Simulation summary

AgY₂Ge (Amm2) | MACE-MPA-0 (machine-learned potential) | Voigt–Reuss–Hill shear modulus: 28.43 GPa | Hill-averaged Young's modulus: 74.05 GPa | Hill-averaged Poisson ratio: 0.302 | polycrystalline P-wave velocity: 4.054 km s⁻¹ | transverse wave speed cT in a polycrystalline solid: 2.158 km s⁻¹ | Debye temperature ΘD from the average sound velocity: 247.6 K
ordered NbAs₀.₅P₀.₅ (Pc) | DFT (PBEsol) | Voigt–Reuss–Hill shear modulus: 106.1 GPa | Hill-averaged Young's modulus: 268.2 GPa | Hill-averaged Poisson ratio: 0.264 | polycrystalline P-wave velocity: 6.682 km s⁻¹ | transverse wave speed cT in a polycrystalline solid: 3.785 km s⁻¹ | Debye temperature ΘD from the average sound velocity: 493.7 K
ThNa₂BrCl₅ (Cm) | PET-OMat-S+D3(BJ) (machine-learned potential) | Voigt–Reuss–Hill shear modulus: 6.35 GPa | Hill-averaged Young's modulus: 16.27 GPa | highest Γ-point phonon frequency of the simulation cell: 280.0 cm-1 | energy of mixing ΔE_mix (reference states: Na₂ThBr₆ and Na₂ThCl₆, both in space group P3̄1m): 1.341 meV atom⁻¹ | Hill-averaged Poisson ratio: 0.280
Ga₂B₃P₅ (Imm2) | DFT (PBEsol) | Voigt–Reuss–Hill shear modulus: 93.67 GPa | Hill-averaged Young's modulus: 224.0 GPa | Hill-averaged Poisson ratio: 0.196 | empirical Vickers hardness estimate: 14.14 GPa | polycrystalline P-wave velocity: 8.136 km s⁻¹ | transverse wave speed cT in a polycrystalline solid: 5.005 km s⁻¹
zinc-blende HgTe | DFT (PBEsol) | Voigt–Reuss–Hill shear modulus: 13.79 GPa | Hill-averaged Young's modulus: 37.32 GPa | elastic stiffness constant C11: 52.61 GPa | elastic stiffness constant C12: 37.27 GPa | elastic stiffness constant C44: 20.42 GPa | Hill-averaged Poisson ratio: 0.353 [expt.: shear modulus 14.7 GPa, Young's modulus 39.4 GPa (290 K, Hill average from single-crystal stiffnesses), C11 54.8 GPa (zincblende, 290 K), C12 38.1 GPa (zincblende, 290 K), C44 20.4 GPa (single crystal, 290 K), Poisson's ratio 0.344 (isotropic average of measured elastic constants)]
MnGeF₆ (P1̄) | DFT (r2SCAN) | Voigt–Reuss–Hill shear modulus: 25.97 GPa | Hill-averaged Young's modulus: 57.27 GPa | highest Γ-point phonon frequency of the simulation cell: 638.7 cm-1 | largest local spin magnetic moment μ_spin: 4.449 μB | Hill-averaged Poisson ratio: 0.103 | polycrystalline P-wave velocity: 3.859 km s⁻¹
SrLiAs (P4/nmm) | PET-OMat-S (machine-learned potential) | Voigt–Reuss–Hill shear modulus: 28.92 GPa | Hill-averaged Young's modulus: 69.53 GPa | elastic stiffness constant C11: 84.51 GPa | elastic stiffness constant C12: 15.63 GPa | elastic stiffness constant C13: 25.09 GPa | elastic stiffness constant C33: 53.81 GPa
Al₂In₂PSb₃ (R3m) | PET-OMat-S (machine-learned potential) | Voigt–Reuss–Hill shear modulus: 22.20 GPa | Hill-averaged Young's modulus: 57.25 GPa | elastic stiffness constant C11: 75.55 GPa | elastic stiffness constant C12: 30.21 GPa | elastic stiffness constant C13: 26.62 GPa | elastic stiffness constant C33: 91.33 GPa
Pb5ZnSe6 (C2/m) | DFT (PBEsol) | Voigt–Reuss–Hill shear modulus: 19.48 GPa | Hill-averaged Young's modulus: 51.92 GPa | Hill-averaged Poisson ratio: 0.333 | polycrystalline P-wave velocity: 3.084 km s⁻¹ | transverse wave speed cT in a polycrystalline solid: 1.545 km s⁻¹
MgGa2Se4 (I-42m) | PET-OMat-S (machine-learned potential) | Voigt–Reuss–Hill shear modulus: 19.38 GPa | Hill-averaged Young's modulus: 49.05 GPa | elastic stiffness constant C11: 56.29 GPa | elastic stiffness constant C12: 37.17 GPa | elastic stiffness constant C13: 21.47 GPa | elastic stiffness constant C33: 47.24 GPa
In₂Ba₂O₅ (P4/mmm) | MACE-MPA-0 (machine-learned potential) | Voigt–Reuss–Hill shear modulus: 32.76 GPa | Hill-averaged Young's modulus: 88.06 GPa | elastic stiffness constant C11: 141.1 GPa | elastic stiffness constant C12: 123.8 GPa | elastic stiffness constant C13: 52.59 GPa | elastic stiffness constant C33: 128.7 GPa
Zn₃Hg₂S₃Te₂ (R3m) | PET-MAD-S 1.6 (machine-learned potential) | Voigt–Reuss–Hill shear modulus: 20.74 GPa | Hill-averaged Young's modulus: 55.12 GPa | elastic stiffness constant C11: 77.47 GPa | elastic stiffness constant C12: 39.53 GPa | elastic stiffness constant C13: 36.30 GPa | elastic stiffness constant C33: 107.1 GPa
CuTa₃ (Pm3̄n) | PET-OMAD-S (machine-learned potential) | Voigt–Reuss–Hill shear modulus: 64.23 GPa | Hill-averaged Young's modulus: 171.9 GPa | elastic stiffness constant C11: 331.0 GPa | elastic stiffness constant C12: 100.6 GPa | elastic stiffness constant C44: 42.52 GPa | Hill-averaged Poisson ratio: 0.339
zircon-type VBiO₄ | DFT (r2SCAN) | Voigt–Reuss–Hill shear modulus: 37.65 GPa | Hill-averaged Young's modulus: 102.7 GPa | elastic stiffness constant C11: 208.8 GPa | elastic stiffness constant C12: 46.93 GPa | elastic stiffness constant C13: 90.74 GPa
LiLuPdSn (F-43m) | MACE-MPA-0 (machine-learned potential) | Voigt–Reuss–Hill shear modulus: 44.62 GPa | Hill-averaged Young's modulus: 115.8 GPa | elastic stiffness constant C11: 124.5 GPa | elastic stiffness constant C12: 80.37 GPa | elastic stiffness constant C44: 71.20 GPa | Hill-averaged Poisson ratio: 0.297
WNbAs2P2 (Cm) | PET-OMAD-S (machine-learned potential) | Voigt–Reuss–Hill shear modulus: 91.06 GPa | Hill-averaged Young's modulus: 227.5 GPa | Hill-averaged Poisson ratio: 0.249 | polycrystalline P-wave velocity: 5.702 km s⁻¹ | transverse wave speed cT in a polycrystalline solid: 3.296 km s⁻¹ | Debye temperature ΘD from the average sound velocity: 431.1 K
MgTe (R3m) | DFT (PBEsol) | Voigt–Reuss–Hill shear modulus: 11.37 GPa | Hill-averaged Young's modulus: 30.90 GPa | energy relative to zinc blende: -0.73 meV atom⁻¹ | Hill-averaged Poisson ratio: 0.359 | polycrystalline P-wave velocity: 3.699 km s⁻¹
AuNi₄Ti (F4̄3m) | PET-OMat-S (machine-learned potential) | Voigt–Reuss–Hill shear modulus: 90.70 GPa | Hill-averaged Young's modulus: 233.9 GPa | elastic stiffness constant C11: 286.6 GPa | elastic stiffness constant C12: 134.4 GPa | elastic stiffness constant C44: 102.0 GPa | Hill-averaged Poisson ratio: 0.289
LaCsTe₂ (R3m) | DFT (PBEsol) | Voigt–Reuss–Hill shear modulus: 13.34 GPa | Hill-averaged Young's modulus: 34.18 GPa | elastic stiffness constant C11: 42.05 GPa | elastic stiffness constant C12: 17.50 GPa | elastic stiffness constant C13: 17.12 GPa
Sc₃SeTe₂ (Immm) | MACE-MPA-0 (machine-learned potential) | Voigt–Reuss–Hill shear modulus: 31.39 GPa | Hill-averaged Young's modulus: 81.05 GPa | Hill-averaged Poisson ratio: 0.291 | polycrystalline P-wave velocity: 4.420 km s⁻¹ | transverse wave speed cT in a polycrystalline solid: 2.400 km s⁻¹ | Debye temperature ΘD from the average sound velocity: 277.1 K
TiRh2Sn (I4/mmm) | PET-MAD-S 1.6 (machine-learned potential) | Voigt–Reuss–Hill shear modulus: 67.83 GPa | Hill-averaged Young's modulus: 180.1 GPa | elastic stiffness constant C11: 233.0 GPa | elastic stiffness constant C12: 146.8 GPa | elastic stiffness constant C13: 131.8 GPa | elastic stiffness constant C33: 281.4 GPa
Al₂SiTe (I4̄2d) | PET-OMAD-S (machine-learned potential) | Voigt–Reuss–Hill shear modulus: 26.39 GPa | Hill-averaged Young's modulus: 68.03 GPa | elastic stiffness constant C11: 77.37 GPa | elastic stiffness constant C12: 42.48 GPa | elastic stiffness constant C13: 41.17 GPa | elastic stiffness constant C33: 78.72 GPa
WLaN₃ (P2₁/m) | DFT (PBEsol) | Voigt–Reuss–Hill shear modulus: 44.22 GPa | Hill-averaged Young's modulus: 115.5 GPa | Hill-averaged Poisson ratio: 0.307 | polycrystalline P-wave velocity: 4.634 km s⁻¹ | transverse wave speed cT in a polycrystalline solid: 2.448 km s⁻¹
AgIn4AlSe8 (P-42m) | DFT (PBEsol) | Voigt–Reuss–Hill shear modulus: 15.16 GPa | Hill-averaged Young's modulus: 38.88 GPa | elastic stiffness constant C11: 46.08 GPa | elastic stiffness constant C12: 27.23 GPa | elastic stiffness constant C13: 22.05 GPa
NbTaBaO₆ (Cm) | DFT (PBEsol) | Voigt–Reuss–Hill shear modulus: 42.34 GPa | Hill-averaged Young's modulus: 109.9 GPa | Hill-averaged Poisson ratio: 0.298 | polycrystalline P-wave velocity: 4.931 km s⁻¹ | transverse wave speed cT in a polycrystalline solid: 2.647 km s⁻¹
Cs₂GeCl₅Br (I4mm) | vdW-DF2 | Voigt–Reuss–Hill shear modulus: 6.81 GPa | Hill-averaged Young's modulus: 17.68 GPa | elastic stiffness constant C11: 24.78 GPa | elastic stiffness constant C12: 7.53 GPa | elastic stiffness constant C13: 11.89 GPa
CdSrNBr (R3̄m) | PET-MAD-S 1.6+D3(BJ) (machine-learned potential) | Voigt–Reuss–Hill shear modulus: 28.34 GPa | Hill-averaged Young's modulus: 74.23 GPa | elastic stiffness constant C11: 116.3 GPa | elastic stiffness constant C12: 44.73 GPa | elastic stiffness constant C13: 38.05 GPa | elastic stiffness constant C33: 111.3 GPa
VLi₃S₂Se₂ (Cmm2) | DFT (PBEsol) | Voigt–Reuss–Hill shear modulus: 5.21 GPa | Hill-averaged Young's modulus: 13.55 GPa | Hill-averaged Poisson ratio: 0.302 | polycrystalline P-wave velocity: 2.842 km s⁻¹ | transverse wave speed cT in a polycrystalline solid: 1.514 km s⁻¹ | Debye temperature ΘD from the average sound velocity: 168.2 K
Cd₄Se₂STe (Cmmm) | DFT (LDA) | Voigt–Reuss–Hill shear modulus: 30.22 GPa | Hill-averaged Young's modulus: 79.70 GPa | Hill-averaged Poisson ratio: 0.318 | polycrystalline P-wave velocity: 3.999 km s⁻¹ | transverse wave speed cT in a polycrystalline solid: 2.064 km s⁻¹ | Debye temperature ΘD from the average sound velocity: 243.9 K
SnAuAg (R3̄m) | PET-OMAD-S (machine-learned potential) | Voigt–Reuss–Hill shear modulus: 13.52 GPa | Hill-averaged Young's modulus: 38.19 GPa | elastic stiffness constant C11: 96.36 GPa | elastic stiffness constant C12: 73.28 GPa | elastic stiffness constant C13: 53.18 GPa | elastic stiffness constant C33: 102.0 GPa
Co₂NiGe₂ (P3m1) | PET-OMat-S (machine-learned potential) | Voigt–Reuss–Hill shear modulus: 60.02 GPa | Hill-averaged Young's modulus: 160.7 GPa | elastic stiffness constant C11: 260.1 GPa | elastic stiffness constant C12: 155.2 GPa | elastic stiffness constant C13: 88.53 GPa | elastic stiffness constant C33: 314.0 GPa
NaGeP (P6₃mc) | PET-OMAD-S (machine-learned potential) | Voigt–Reuss–Hill shear modulus: 26.51 GPa | Hill-averaged Young's modulus: 65.58 GPa | elastic stiffness constant C11: 98.67 GPa | elastic stiffness constant C12: 22.85 GPa | elastic stiffness constant C13: 20.32 GPa | elastic stiffness constant C33: 60.11 GPa